Task: estimate the BEEF-vdW result for monoclinic barium ozonide (BaO₆) (C2/c) (applied [001]–[010] shear of +3.6%).
Answer: computed electronic band gap 0.00 eV

Measurements on AgInSe2 (I-42d) find a band gap of 1.2 eV (powder, optical band gap).
Q: What does B1WC give for chalcopyrite silver indium selenide?
A: The computed electronic band gap is 0.85 eV.

Q: What does DFT-PBEsol give for rhombohedral MgAlInHfO₆ (R3)?
A: The computed electronic band gap is 3.59 eV.

Task: estimate the DFT-HSE06 result for tetragonal InSc₂CSn (P4/mmm).
Answer: computed electronic band gap 0.00 eV

Q: What does DFT-PBEsol give for monoclinic MnPt₂ (C2/m)?
A: The computed electronic band gap is 0.00 eV.

Task: estimate the DFT-r2SCAN result for SO2 (Ima2).
Answer: computed electronic band gap 3.41 eV

Q: What does DFT-HSE06 give for CaPdO3 (P63/mmc)?
A: The computed electronic band gap is 3.07 eV.

Q: What does DFT-PBEsol give for trigonal Sc₂GeSe (P3m1)?
A: The computed electronic band gap is 0.00 eV.

Task: estimate the TASK result for Ga4SiC4 (P63mc) (on the lattice of Al4SiC4).
Answer: computed electronic band gap 1.61 eV

Task: estimate the DD-r²SCANH result for orthorhombic Cs₂PdTe₂ (Immm).
Answer: computed electronic band gap 1.48 eV

Q: What does HSE06+D3(BJ) give for C8H20AsLiO4 (C2/c) (at 9 GPa)?
A: The computed electronic band gap is 0.96 eV.

Task: estimate the HSEsol result for Cu2SnP2 (P-3m1).
Answer: computed electronic band gap 0.00 eV

Task: estimate the DFT (LDA) result for hexagonal BaSb (P6̄2m) (remark: doubtful: the gap is so narrow that the bands may be crossed or inverted).
Answer: computed electronic band gap 0.10 eV

Task: estimate the DFT-HSE06 result for rhombohedral scandium aluminate (ScAlO₃) (R3̄).
Answer: computed electronic band gap 6.47 eV

Task: estimate the DD-PBE0 result for orthorhombic C₂Cl₄N₃P (Cmcm).
Answer: computed electronic band gap 6.42 eV

Q: What does MN12-SX give for rhombohedral CaB₂GeO₆ (R3̄)?
A: The computed electronic band gap is 6.52 eV.

In the lab, SiC (P63mc) shows a band gap of 3.26 eV (4H, below 5 K).
Task: estimate the B3LYP result for 4H-silicon carbide (relaxed from P63mc polymorph 2).
Answer: computed electronic band gap 3.83 eV

Q: What does HISS give for monoclinic C₄HP₅ (P2₁/c) (remark: doubtful: a missing or small moment may come from starting with too little spin, or none)?
A: The computed electronic band gap is 0.00 eV.

Task: estimate the HISS result for tetragonal CHN (I4mm).
Answer: computed electronic band gap 9.06 eV

Task: estimate the DFT-PBEsol result for tetragonal Y₃ZrRh₄ (P4/mmm) ((001) plane strained biaxially by +1%).
Answer: computed electronic band gap 0.00 eV

Task: estimate the DFT-HSE06 result for triclinic GaVSe₄ (P1̄).
Answer: computed electronic band gap 0.00 eV

Q: What does DFT-r2SCAN give for Cu2Au6In (Immm)?
A: The computed electronic band gap is 0.00 eV.

Task: estimate the HSE03 result for rhombohedral LiSc₄Ir₂ (R3̄m).
Answer: computed electronic band gap 0.00 eV

Task: estimate the TASK result for rhombohedral PbCd₄S₃Se₂ (R3m).
Answer: computed electronic band gap 2.03 eV

Task: estimate the DFT-HSE06 result for CrF6 (R-3) (at 2 GPa).
Answer: computed electronic band gap 3.15 eV

Measurements on AgCNS (C2/c) find a band gap of 3.4 eV (powder, nanostructure, diffuse reflectance).
Task: estimate the evGW0@r²SCAN result for orthorhombic AgCNS (Pnnm).
Answer: computed electronic band gap 4.05 eV

Task: estimate the DFT (LDA) result for rhombohedral Zn₃InBiSe₆ (R3).
Answer: computed electronic band gap 0.97 eV

Task: estimate the B1WC result for trigonal ZnGa₂GeO₆ (P3̄m1).
Answer: computed electronic band gap 0.76 eV

Q: What does DFT-HSE06 give for trigonal GePb₈C₃ (P3m1) ((0001) plane strained biaxially by -0.5%)?
A: The computed electronic band gap is 0.00 eV.

In experiments on unstrained ZnS (P63mc), the band gap is 3.87 eV.
Task: estimate the DFT-PBEsol result for hexagonal zinc sulfide ((112̄0) plane strained biaxially by -1.5%).
Answer: computed electronic band gap 2.21 eV

Q: What does GW (G0W0 from PBE) give for tetragonal V₃Pd₂Pt (P4/mmm)?
A: The computed electronic band gap is 0.00 eV.

Q: What does DFT (LDA) give for tetragonal W₄NbMo₅ (P4/mmm) (in the unit cell of Ta₄NbMo₅)?
A: The computed electronic band gap is 0.00 eV.